1. In3As2Sb (I-4m2): DFT (LDA) bulk modulus B 54 GPa
2. GeHfO₄ (P6₃mc, hexagonal): HSE06@PBE calculated energy gap 6.27 eV
3. NaMnF3 (Pm-3m): PBEsol0 (remark: not the ground state) net magnetization 1.00 μB/atom
4. PbSiGe2 (Pmm2), +4.5% uniaxial strain along [100]: DFT (PBE) calculated energy gap 0.00 eV
5. Sb (Pm-3m): DFT (PBEsol) cell length a 3.054 Å, D_calc 7.098 g/cm³, mean NN distance 3.054 Å [measured: a = 3.16 Å (diffraction); Sb (rhombic): density 6.62 g/cm³]
6. TaWS₄ (P-6m2, hexagonal): LAK electronic density of states near the Fermi level (within about 0.2 eV) 0.368 states/eV per atom
7. rock-salt scandium mononitride (Fm-3m, cubic): RPBE (remark: doubtful: the gap is so narrow that the bands may be crossed or inverted) calculated lowest direct band-gap energy E_dir 0.983 eV [measured: smallest direct gap 2.1 eV (rock-salt)]
8. ordered BaPd₂P₀.₅As₁.₅ (P4mm, tetragonal): PET-OMat-S (machine-learned potential) volume 22.4 Å³ per atom
9. Se (selenium) (P3₁21, trigonal), ε_biax = +2% in the (0001) plane: DFT (LDA) energy difference ΔE with respect to the unstrained lattice 1.939 meV atom⁻¹, mean in-plane normal stress in the tension-positive convention 0.794 GPa
10. ordered Sc₀.₇₅Ga₀.₂₅N (R-3m, rhombohedral): DFT (PBEsol) (remark: without LO-TO splitting) highest phonon wavenumber at q = 0 (without LO–TO splitting) 661 cm^-1
11. TiOCl (titanium(III) oxychloride) (Pmmn, orthorhombic), ε_biax = +1.5% in the (001) plane: rVV10 electronic density of states near the Fermi level (within about 0.2 eV) 0.595 states/eV per atom, energy difference ΔE with respect to the unstrained lattice 3.147 meV atom⁻¹, mean in-plane normal stress in the tension-positive convention 2.267 GPa
12. ScInGa2O6 (R3), -2% uniaxial strain along [1-100]: SevenNet-0 (machine-learned potential) volume 11.2 Å³ per atom